Calculated properties

PET-MAD-S 1.6 (machine-learned potential) run on Rb2LiAlH6 (P-3m1, No. 164) finished: cell volume per atom = 14.6 Å^3/atom
r²SCAN+D3(BJ)-ATM+SOC run on Li2AcInSe3S (Cm, No. 8) finished: cell volume per atom = 24.1 Å^3/atom
HSE run on YLuZrP3 (Cmcm) finished: cell volume per atom = 20.5 Å^3/atom
MACE-MPA-0 (machine-learned potential) run on Mg2WPt3 (P4/mmm, No. 123) finished: cell volume per atom = 15.6 Å^3/atom
HISS run on SrCuO6I (P312), +1.5% uniaxial strain along [1-100] finished: cell volume per atom = 13.4 Å^3/atom
PET-OMat-S (machine-learned potential) run on SnPbSeTe (C2, No. 5) finished: cell volume per atom = 32.3 Å^3/atom
GGA-PBEsol run on CsRbSr2Bi2 (P4mm) finished: cell volume per atom = 47.5 Å^3/atom
HSE run on ordered Zn0.25Cd0.75As2 (P-3m1, No. 164) finished: cell volume per atom = 21.5 Å^3/atom
LDA+U run on cubic zinc monoselenide, +2.25% uniaxial strain along [110] finished: cell volume per atom = 21.4 Å^3/atom [experiment: unstrained ZnSe (F-43m): volume = 22.76 Å³/atom (diffraction)]
HSE run on Ti2S (P63/mmc) finished: cell volume per atom = 15.7 Å^3/atom [experiment: Ti2S (Pnnm): volume = 14.72 Å³/atom (diffraction)]
PET-OMat-S (machine-learned potential) run on BaCaZnSn (F-43m, No. 216) finished: cell volume per atom = 32.5 Å^3/atom
PET-MAD-S 1.6 (machine-learned potential) run on Ag4Al3 (Immm), -1% biaxial strain in the (001) plane finished: cell volume per atom = 16.3 Å^3/atom
GGA-PBEsol run on NaBHfO4 (I-4, No. 82) finished: cell volume per atom = 13.7 Å^3/atom
OFR2 run on anti-CdI2-type Ti2O (P-3m1), +1% uniaxial strain along [1-100] finished: cell volume per atom = 12.0 Å^3/atom
r²SCAN run on Ca2CdC3N6 (C2/m) finished: cell volume per atom = 14.1 Å^3/atom
r²SCAN run on MgY2F8 (C2/m, No. 12), +3% uniaxial strain along [010] finished: cell volume per atom = 13.1 Å^3/atom